Computed values

Compound; Space group; measured; Theory; Remark; Formation enthalpy [eV/atom]
YAuPb; P63/mmc; -; DFT (PBEsol); -; -0.57
In6Te2S; C2/m; -; DFT (PBEsol); -; -0.20
KNiRhCl6; P-31c; -; PET-OMat-S (machine-learned potential); -; -1.12
CuAgF2; Pmma; -; PBEsol+D3; doubtful: it relaxed to a cell whose proportions differ from the given one's by over 8%; -0.80
LuCuSb2; P4/nmm; -; DFT (PBEsol); -; -0.54
ZrTe (zirconium monotelluride); P63mc; -; WC; doubtful: it includes the strain energy of another functional's geometry; -0.36
Ti2Cu7; Fmmm; -; DFT (PBEsol); -; -0.07
Mn3Sn; Fm-3m; -; BEEF-vdW; not the ground state; 0.19
Co3AuSn6; R-3m; -; HSE06 hybrid DFT; -; 0.09
Re4Se5Te3; P3m1; -; MACE-MPA-0 (machine-learned potential); doubtful: it includes the strain energy of another functional's geometry; 0.03
Ru2ZnGa; I4/mmm; -; HSE06 hybrid DFT; doubtful: it includes the strain energy of another functional's geometry; -0.02
Sr4Bi2O; I4/mmm; -; DFT-LDA; doubtful: it includes the strain energy of another functional's geometry; -1.63
C16H28CuN2O2; C2/c; -; r2SCAN+D3(BJ); -; -0.21
MgNbNi2; Fm-3m; -; r2SCAN meta-GGA; -; -0.11
SnHgSe2; P3m1; -; r2SCAN meta-GGA; doubtful: it includes the strain energy of another functional's geometry; -0.20
FeCu2Ga3; P4/mmm; -; DFT (PBEsol); -; -0.08
CsRb2Au3Sb2; R-3m; -; DFT (PBEsol); -; -0.44
In4AlNSb4; R3m; -; HSE06 hybrid DFT; -; 0.14
orthorhombic Cu3AsS4; -; formation enthalpy -172.2 kJ/mol (powder, 298 K, EMF); rMS-RPBEl; doubtful: it includes the strain energy of another functional's geometry; -0.07
MnHgF2; C2/m; -; r2SCAN meta-GGA; doubtful: it includes the strain energy of another functional's geometry; -2.08
MnO (manganese(II) oxide); P63mc; MnO (manganosite, Fm-3m): formation enthalpy -92 kcal/mol (298 K); DFT-LDA; doubtful: it includes the strain energy of another functional's geometry; -1.07
La2Ni4ZnAl3; P-4m2; -; DFT-LDA; doubtful: it includes the strain energy of another functional's geometry; -0.46
LaAu2GeSb; P4/nmm; -; vdW-DF3-opt1; -; -0.58
CoRuHf3Si4; Cm; -; HSE06 hybrid DFT; -; -0.76